Computed values

## rhombohedral perovskite LaGaO3, R3c starting geometry
DFT (PBE) results
density ρ: 6.992 g/cm³
nearest-neighbor distance averaged over all atoms: 2.087 Å
lattice parameter along the a axis: 5.600 Å
lattice parameter c: 13.46 Å
minimum distance from Ga to any other atom: 2.006 Å
measured: a = 5.579, c = 13.54 Å (high-temperature, LaAlO3 type, high-temperature phase, hexagonal axes); LaGaO3 (perovskite, Pnma): density = 7.208 g/cm³ (from unit-cell volume)

## tetragonal Ba1 Co2 P2 (I4/mmm, #139)
DFT (PBEsol) results
density ρ: 6.087 g/cm³
nearest-neighbor distance averaged over all atoms: 2.410 Å
lattice parameter along the a axis: 3.741 Å
lattice parameter c: 12.36 Å
average Ba-site bond length (22 nearest neighbors): 3.574 Å
measured: a = 3.804, c = 12.419 Å (ThCr2Si2 type, polycrystal, powder XRD Rietveld)

## LaMnAsBi (I4/mmm)
DFT (PBE) results
density ρ: 8.044 g/cm³
nearest-neighbor distance averaged over all atoms: 2.871 Å
lattice parameter along the a axis: 4.323 Å
lattice parameter c: 21.11 Å
average La-site bond length (12 nearest neighbors): 3.361 Å

## tetragonal Al1 As1 In2 N4 (I-42m, #121)
DFT (PBE) results
density ρ: 5.568 g/cm³
nearest-neighbor distance averaged over all atoms: 2.017 Å
lattice parameter along the a axis: 4.904 Å
lattice parameter c: 9.610 Å
average As-site bond length (4 nearest neighbors): 2.184 Å

## CoAuGa3 (P3m1)
DFT-LDA results
density ρ: 10.40 g/cm³
nearest-neighbor distance averaged over all atoms: 2.442 Å
lattice parameter along the a axis: 4.095 Å
lattice parameter c: 5.112 Å
average first-shell bond length around the Ga site: 2.632 Å

## cubic Ga1 Ir4 Li1 O8 (F-43m, #216)
DFT (PBE) results
density ρ: 9.852 g/cm³
nearest-neighbor distance averaged over all atoms: 2.032 Å
lattice parameter along the a axis: 8.691 Å
average Ga-site bond length (4 nearest neighbors): 1.997 Å

## rhombohedral Nb3 S8 Sn1 (R3m, #160)
PBE+D3(BJ) results
density ρ: 4.634 g/cm³
nearest-neighbor distance averaged over all atoms: 2.475 Å
lattice parameter along the a axis: 6.773 Å
lattice parameter c: 17.69 Å
average Sn-site bond length (6 nearest neighbors): 2.609 Å

## rhombohedral ordered Al0.5Ga1.5O3 (R3, #146)
DFT (PBEsol) results
density ρ: 5.848 g/cm³
nearest-neighbor distance averaged over all atoms: 1.908 Å
lattice parameter along the a axis: 4.948 Å
lattice parameter c: 13.34 Å
average Ga-site bond length (6 nearest neighbors): 2.005 Å

## tetragonal Mo1 N4 Nb1 Ti2 (P4/mmm, #123)
DFT (PBEsol) results
density ρ: 7.242 g/cm³
nearest-neighbor distance averaged over all atoms: 2.113 Å
lattice parameter along the a axis: 3.026 Å
lattice parameter c: 8.531 Å
average Nb-site bond length (6 nearest neighbors): 2.139 Å

## orthorhombic Cd3 Pt3 Zn2 (Pmm2, #25)
DFT (PBEsol) results
density ρ: 13.54 g/cm³
nearest-neighbor distance averaged over all atoms: 2.780 Å
lattice parameter along the a axis: 4.489 Å
lattice parameter b: 5.701 Å
lattice parameter c: 5.049 Å
average first-shell bond length around the Zn site: 2.792 Å

## monoclinic Ge1 O4 Zr1 (P21/c, #14)
DFT (PBE) results
density ρ: 5.556 g/cm³
nearest-neighbor distance averaged over all atoms: 1.947 Å
lattice parameter along the a axis: 5.583 Å
lattice parameter b: 4.708 Å
lattice parameter c: 5.564 Å
lattice angle β of the conventional cell: 111.3 deg

## trigonal ordered ZrS0.5Se1.5 (P-3m1, #164), P-3m1 ordering, 25% unlike pairs
rev-vdW-DF2 results
density ρ: 5.083 g/cm³
nearest-neighbor distance averaged over all atoms: 2.652 Å
lattice parameter along the a axis: 3.741 Å
lattice parameter c: 24.33 Å

## Mn2Au (I4/mmm)
DFT (PBEsol) results
remark: not the ground state
density ρ: 11.75 g/cm³
nearest-neighbor distance averaged over all atoms: 2.662 Å
lattice parameter along the a axis: 2.789 Å
lattice parameter c: 11.15 Å
average Mn-site bond length (12 nearest neighbors): 2.721 Å
measured: a = 3.328, c = 8.539 Å

## monoclinic Hf1 Nb1 O8 W2 (C2/m, #12)
DFT (PBE) results
density ρ: 8.916 g/cm³
nearest-neighbor distance averaged over all atoms: 2.019 Å
lattice parameter along the a axis: 9.960 Å
lattice parameter b: 5.767 Å
lattice parameter c: 4.975 Å
lattice angle β of the conventional cell: 90.93 deg

## monoclinic Ga1 P1 S2 Te2 (C2, #5)
PBE+D3(BJ) results
density ρ: 4.117 g/cm³
nearest-neighbor distance averaged over all atoms: 2.261 Å
lattice parameter along the a axis: 8.286 Å
lattice parameter b: 9.603 Å
lattice parameter c: 5.818 Å
lattice angle β of the conventional cell: 133.0 deg

## tetragonal ordered Hg0.5Zn0.5SnO2 (P4/nmm, #129)
PBE+D3(BJ) results
density ρ: 7.560 g/cm³
nearest-neighbor distance averaged over all atoms: 2.142 Å
lattice parameter along the a axis: 3.866 Å
lattice parameter c: 16.68 Å
average Hg-site bond length (4 nearest neighbors): 2.348 Å

## orthorhombic ordered Zr0.5Hf0.5H (Pmm2, #25)
DFT (PBE) results
density ρ: 8.825 g/cm³
nearest-neighbor distance averaged over all atoms: 2.021 Å
lattice parameter along the a axis: 3.209 Å
lattice parameter b: 3.218 Å
lattice parameter c: 14.86 Å
average Hf-site bond length (4 nearest neighbors): 2.011 Å

## Sc8O8STe3 (P4/mmm)
DFT (PBEsol) results
density ρ: 4.884 g/cm³
nearest-neighbor distance averaged over all atoms: 2.301 Å
lattice parameter along the a axis: 3.653 Å
lattice parameter c: 23.00 Å
average Sc-site bond length (4 nearest neighbors): 2.077 Å

## rhombohedral Bi1 H6 Na1 (R-3, #148), (0001) in-plane biaxial strain of -0.75%
DFT (PBE) results
density ρ: 3.581 g/cm³
nearest-neighbor distance averaged over all atoms: 1.961 Å
minimum first-shell distance around Bi: 1.914 Å
largest Bi–ligand distance in the first coordination shell: 1.914 Å

## CaGeO3 perovskite (Pnma, #62)
DFT-LDA results
density ρ: 5.274 g/cm³
nearest-neighbor distance averaged over all atoms: 1.970 Å
lattice parameter along the a axis: 5.257 Å
lattice parameter b: 7.387 Å
lattice parameter c: 5.213 Å
average Ge-site bond length (6 nearest neighbors): 1.892 Å
measured: density = 5.17 g/cm³ (perovskite), a = 5.269, b = 7.445, c = 5.261 Å (diffraction, on the paper's own axes)

## TiTaN2 (P-3m1)
DFT (PBE) results
density ρ: 10.22 g/cm³
nearest-neighbor distance averaged over all atoms: 2.183 Å
lattice parameter along the a axis: 2.936 Å
lattice parameter c: 5.591 Å
average Ti-site bond length (6 nearest neighbors): 2.168 Å

## CoSi (P63/mmc)
DFT (PBEsol) results
density ρ: 6.007 g/cm³
nearest-neighbor distance averaged over all atoms: 2.295 Å
lattice parameter along the a axis: 3.342 Å
lattice parameter c: 4.974 Å
minimum distance from Co to any other atom: 2.295 Å
measured: CoSi (FeSi type, P213): density = 6.506 g/cm³

## Pb2ZrSnO6 (P4/mmm)
DFT (PBEsol) results
density ρ: 8.614 g/cm³
nearest-neighbor distance averaged over all atoms: 2.211 Å
lattice parameter along the a axis: 4.124 Å
lattice parameter c: 8.163 Å
average Pb-site bond length (12 nearest neighbors): 2.906 Å

## monoclinic HfO2 (P21/c)
DFT (PBE) results
density ρ: 9.984 g/cm³
nearest-neighbor distance averaged over all atoms: 2.080 Å
lattice parameter along the a axis: 5.141 Å
lattice parameter b: 5.190 Å
lattice parameter c: 5.325 Å
lattice angle β of the conventional cell: 99.69 deg
measured: density = 10.3 g/cm³ (monoclinic, powder), a = 5.116, b = 5.172, c = 5.295 Å (on the paper's own axes)

## CsCl-type RuAl, -1.5% [001] uniaxial strain
DFT (PBEsol) results
density ρ: 8.110 g/cm³
nearest-neighbor distance averaged over all atoms: 2.573 Å
minimum first-shell distance around Ru: 2.573 Å
largest Ru–ligand distance in the first coordination shell: 2.573 Å
average transverse strain: 0.487 %
measured: unstrained RuAl (CsCl type (B2), Pm-3m): density = 7.87 g/cm³ (theoretical density)

## Ba2SrHf3O9 (P4/mmm)
DFT (PBE) results
density ρ: 7.853 g/cm³
nearest-neighbor distance averaged over all atoms: 2.259 Å
lattice parameter along the a axis: 4.187 Å
lattice parameter c: 12.56 Å
average Hf-site bond length (5 nearest neighbors): 2.090 Å

## rhombohedral Al1 Na1 O2 (R-3m, #166)
DFT (PBE) results
density ρ: 2.963 g/cm³
nearest-neighbor distance averaged over all atoms: 1.993 Å
lattice parameter along the a axis: 2.933 Å
lattice parameter c: 18.50 Å
average Na-site bond length (2 nearest neighbors): 2.104 Å
measured: Al1 Na1 O2 (Pna21): density = 2.69 g/cm³

## orthorhombic Co1 Te2 Zn1 (Pmmm, #47)
DFT (PBEsol) results
density ρ: 7.882 g/cm³
nearest-neighbor distance averaged over all atoms: 2.712 Å
lattice parameter along the a axis: 3.827 Å
lattice parameter b: 3.843 Å
lattice parameter c: 5.437 Å
average Co-site bond length (6 nearest neighbors): 2.714 Å

## CaHfPt10 (P6/mmm)
DFT (PBEsol) results
density ρ: 17.24 g/cm³
nearest-neighbor distance averaged over all atoms: 2.700 Å
lattice parameter along the a axis: 5.224 Å
lattice parameter c: 8.841 Å
average first-shell bond length around the Pt site: 2.745 Å

## trigonal Al1 Ga1 In1 P3 (P3m1, #156), P3m1 starting geometry (form 2)
DFT (PBE) results
density ρ: 3.723 g/cm³
nearest-neighbor distance averaged over all atoms: 2.408 Å
lattice parameter along the a axis: 3.997 Å
lattice parameter c: 19.63 Å
minimum distance from Ga to any other atom: 2.372 Å

## rhombohedral ordered In0.5Al0.5As0.5Sb0.5 (R3m, #160)
DFT (PBEsol) results
density ρ: 4.924 g/cm³
nearest-neighbor distance averaged over all atoms: 2.611 Å
lattice parameter along the a axis: 4.306 Å
lattice parameter c: 21.33 Å
average In-site bond length (4 nearest neighbors): 2.712 Å

## hexagonal N2 Ta1 Zr1 (P-6, #174)
DFT (PBEsol) results
density ρ: 10.46 g/cm³
nearest-neighbor distance averaged over all atoms: 2.155 Å
lattice parameter along the a axis: 5.276 Å
lattice parameter c: 5.929 Å
average Ta-site bond length (6 nearest neighbors): 2.167 Å